First-principles data

Calculations on Ta5In3 (Cmmm) with PET-OMat-S (machine-learned potential) yield an atomic volume of 19 Å3/atom. With r²SCAN+D3(BJ)-ATM+SOC, we obtain for Ac2Lu2Te5S (Cm) a calculated VBM–CBM gap of 0.2 eV. Calculations on Au2SbSn (Pm) with MACE-MPA-0 (machine-learned potential) (remark: without LO-TO splitting) yield a top zone-centre optical mode of 116 1/cm. With r2SCAN, we obtain for MoN2 (P-6m2) (at 5 GPa) an atomic volume of 9 Å3/atom. Calculations on MgZrGa6 (P4/mmm) with r2SCAN yield a cell length a of 5.853 angstrom, a c of 4.017 angstrom, a ρ of 6.442 g/cm^3 and a mean NN distance of 2.872 angstrom. Calculations on VW3 (P4/mmm) with r2SCAN yield a cell length a of 4.413 angstrom, a c of 3.126 angstrom, a ρ of 16.43 g/cm^3 and a mean NN distance of 2.704 angstrom. With PET-OMat-S+D3(BJ) (machine-learned potential), we obtain for SnSi5C6 (P3m1) ((0001)-plane biaxial strain: -0.8%) an orientation-averaged phonon thermal conductivity at room temperature of 151.1 W/(m·K), a phonon thermal conductivity perpendicular to the c-axis at room temperature of 194.8 W/(m·K), a lattice contribution to the c-axis thermal conductivity at room temperature of 63.62 W/(m·K) and a mean phonon thermal conductivity κph at room temperature, excluding phonon-isotope scattering of 186.8 W/(m·K). Experiment gives unstrained GdTaO4 (C2/c) a saturation moment per atom of 1.147 μB (powder, saturating magnetisation at 2 K and 9 T). With PBEsol+U, we obtain for GdTaO4 (P2/c) (+4.5% shear strain between [010] and [100]) a net magnetic moment μ of 1.2 μ_B/atom. Calculations on LiTiRhSi (F-43m) with PBEsol on HSE06 bands with spin–orbit coupling yield a directionally averaged electron mobility at room temperature of 114.8 cm²/Vs and a Tr(μh)/3 at room temperature of 23.19 cm²/Vs. With HSEsol, we obtain for ZrVNiSi3 (Amm2) a calculated VBM–CBM gap of 0.0 eV. With MACE-MPA-0 (machine-learned potential), we obtain for InGa2AlO6 (R-3) (+1.5% biaxial strain in the (0001) plane) an elastic strain energy of 6.686 meV per atom and a mean in-plane stress σ∥ (positive = tensile) of 6.448 GPa. Calculations on CaIn4Sb2 (C2/m) with HSE06 yield a formation enthalpy of -0.2 eV atom⁻¹. Calculations on Cr2O (P-3m1) with SevenNet-l3i5 (machine-learned potential) (remark: not the ground state) yield a lowest ω_opt(Γ) (< 0 if imaginary) of -142.6 1/cm. Calculations on MgTaRu2 (Fm-3m) with PBEsol yield a formation enthalpy of -0.3 eV atom⁻¹. With PET-OMat-S (machine-learned potential), we obtain for Ba2MgCd3Ge4 (C222) a formation enthalpy of -0.4 eV atom⁻¹. With r2SCAN, we obtain for LiLa2AuO2Se2 (P-4m2) a formation enthalpy of -2.4 eV atom⁻¹.